Computed values

TaNbO5 (space group P2/m), N substituting for O (site 6 of 6), 5% N by PBE → calculated widest gap near the Fermi level 1.358 eV, calculated gap between filled and empty levels 0.868 eV
Cr2SiO4 (space group Fdd2) by PBE → calculated widest gap near the Fermi level 1.708 eV, calculated gap between filled and empty levels 1.708 eV
Ba2 Co1 H6 O6 (space group P21/c) by PBE → calculated widest gap near the Fermi level 0.787 eV, calculated gap between filled and empty levels 0.709 eV
yttrium niobium oxide YNbO4 (space group P2/c) by PBE0 → calculated widest gap near the Fermi level 5.732 eV, calculated gap between filled and empty levels 5.732 eV [expt.: YNbO4 (monoclinic fergusonite, C2/c): band gap 4.55 eV (powder, UV-vis diffuse reflectance)]
orthorhombic perovskite ScAlO3 by HSE06 → calculated widest gap near the Fermi level 6.549 eV, calculated gap between filled and empty levels 6.549 eV
ordered W0.25Mo0.75S0.5Se1.5 (space group Cm) by optB88-vdW → calculated widest gap near the Fermi level 0.833 eV, calculated gap between filled and empty levels 0.833 eV
sinoite (Si2N2O), point defect Cl_O, 1/6 substitution by HSE06@PBE → calculated widest gap near the Fermi level 4.504 eV, calculated gap between filled and empty levels 1.129 eV, net spin moment of the cell 1 μB, largest spin moment on one atom 0.167 μB
tetragonal gamma-LiAlO2 by HSE06@PBE → calculated widest gap near the Fermi level 6.428 eV, calculated gap between filled and empty levels 6.428 eV
ZrNCl (space group R-3m) by HSE06@PBE → calculated widest gap near the Fermi level 2.979 eV, calculated gap between filled and empty levels 2.979 eV [expt.: band gap 2.5 eV]
Mg2Cd2Se3Te (space group P3m1), neutral Cd vacancy (next to 4 Se), 32-atom cell by HSEsol (remark: doubtful: the moment doesn't fit the electron count, so bands are partly filled on this k-mesh) → calculated widest gap near the Fermi level 1.469 eV, calculated gap between filled and empty levels 0.000 eV, net spin moment of the cell 1 μB, largest spin moment on one atom 0.253 μB
ordered SnS1.75Se0.25 (space group R3m), point defect As_S (site 2 of 3), 7.14% As-doped by HSE06 → calculated widest gap near the Fermi level 0.382 eV, calculated gap between filled and empty levels 0.000 eV
δ-GaSe (space group P63mc), neutral Se vacancy (site 3 of 4), 48-atom cell by PBE+D3 → calculated widest gap near the Fermi level 0.381 eV, calculated gap between filled and empty levels 0.381 eV [expt.: GaSe (P63mc): band gap 3.0 eV (film, 2 layers, 77 K, scanning tunnelling spectroscopy)]
Si4O7N (space group P1), close pair by PBE+D3(BJ) → calculated widest gap near the Fermi level 4.772 eV, calculated gap between filled and empty levels 0.438 eV
Al6 As1 P5 (space group Pmm2), point defect V_P⁰ (site 2 of 3), 24-atom simulation cell by PBE (remark: doubtful: the moment doesn't fit the electron count, so bands are partly filled on this k-mesh) → calculated widest gap near the Fermi level 0.541 eV, calculated gap between filled and empty levels 0.000 eV
ordered InSe0.5S0.5, point defect As_Se in a sheet, 1/8 substitution by HSE06 → calculated widest gap near the Fermi level 1.424 eV, calculated gap between filled and empty levels 0.918 eV, net spin moment of the cell 1 μB, largest spin moment on one atom 0.278 μB
O2 Si1 (space group P1) by HSE06@PBE → calculated widest gap near the Fermi level 7.535 eV, calculated gap between filled and empty levels 7.535 eV [expt.: O2 Si1 (phase not stated): band gap 9.0 eV (300 K)]
ordered Sn0.75Si0.25S2, point defect V_S⁰ (site 3 of 3) in a sheet, 24-atom simulation cell by rev-vdW-DF2 → calculated widest gap near the Fermi level 0.482 eV, calculated gap between filled and empty levels 0.482 eV
BaMg2Bi2 (space group P-3m1), Sn substituting for Bi, 16.7% Sn by PBE → calculated widest gap near the Fermi level 0.481 eV, calculated gap between filled and empty levels 0.000 eV
ordered ZnS0.5Se0.5 (space group R3m), point defect As_Se, 1/7 substitution by r2SCAN → calculated widest gap near the Fermi level 1.655 eV, calculated gap between filled and empty levels 0.000 eV
ordered W0.25Mo0.75S1.25Se0.75 (space group Pm), point defect Cl_S (site 3 of 5), 1/10 substitution by rev-vdW-DF2 → calculated widest gap near the Fermi level 0.545 eV, calculated gap between filled and empty levels 0.000 eV
ordered W0.5Mo0.5Te2 (space group P-6m2) by HSE06@PBE → calculated widest gap near the Fermi level 1.154 eV, calculated gap between filled and empty levels 1.154 eV
hafnium nitride Hf3N4 (space group I-43d), point defect V_Hf⁰, 28-atom simulation cell by HSE06 → calculated widest gap near the Fermi level 2.795 eV, calculated gap between filled and empty levels 0.000 eV [expt.: undoped Hf3N4 (cubic Th3P4 type, I-43d): band gap 1.8 eV (nearly direct; spectroscopy combined with theory, soft X-ray spectroscopy)]
YGaAlN3 (space group Cm) by HSEsol → calculated widest gap near the Fermi level 3.493 eV, calculated gap between filled and empty levels 3.493 eV
Cs1 F6 Ge1 Rb1 (space group F-43m), point defect O_i⁰, 36-atom simulation cell by PBE0@PBE → calculated widest gap near the Fermi level 7.096 eV, calculated gap between filled and empty levels 7.096 eV
2H-WSe2 (space group P63/mmc), +0.8% biaxial strain in the (0001) plane by PBE+D3(BJ) → calculated widest gap near the Fermi level 0.858 eV, calculated gap between filled and empty levels 0.858 eV [expt.: unstrained WSe2 (P63/mmc): band gap 1.16 eV (single crystal, indirect, photocurrent spectroscopy)]
ZnAl2O4 spinel (space group Fd-3m) by LDA → calculated widest gap near the Fermi level 4.223 eV, calculated gap between filled and empty levels 4.223 eV
Br2 Cs2 I4 Sn1 (space group I4/mmm), point defect Cl_Br, 1/8 substitution by PBE (remark: doubtful) → calculated widest gap near the Fermi level 2.241 eV [expt.: Br2 Cs2 I4 Sn1 (alloy, Fm-3m): optical gap 1.4 eV (film, UV-vis-NIR absorption edge)]
Sr2NiMoO6 (space group I4/m) by B3LYP → calculated widest gap near the Fermi level 3.102 eV, calculated gap between filled and empty levels 3.102 eV, largest spin moment on one atom 1.686 μB [expt.: ordered moment 1.88 μB (for Ni, at 20 K, by neutron diffraction, on a powder); Sr2NiMoO6 (I4/m): band gap 2.1 eV (nanostructure, optical absorption)]
indium gallium aluminum arsenide InGaAlAs3 (space group P3m1), point defect V_Al⁰, 24-atom simulation cell by r2SCAN → calculated widest gap near the Fermi level 0.596 eV, calculated gap between filled and empty levels 0.000 eV
zirconium oxide ZrO2 (space group P42/nmc), point defect N_O, 25% N-doped by LDA → calculated widest gap near the Fermi level 1.267 eV, calculated gap between filled and empty levels 0.000 eV [expt.: undoped ZrO2 (tetragonal, P42/nmc): band gap 5.8 eV]
perovskite KMgH3 by mBJ → calculated widest gap near the Fermi level 4.837 eV, calculated gap between filled and empty levels 4.837 eV
barium gold indium arsenide BaAuInAs2 (space group P3m1) by HSEsol → calculated widest gap near the Fermi level 0.206 eV, calculated gap between filled and empty levels 0.206 eV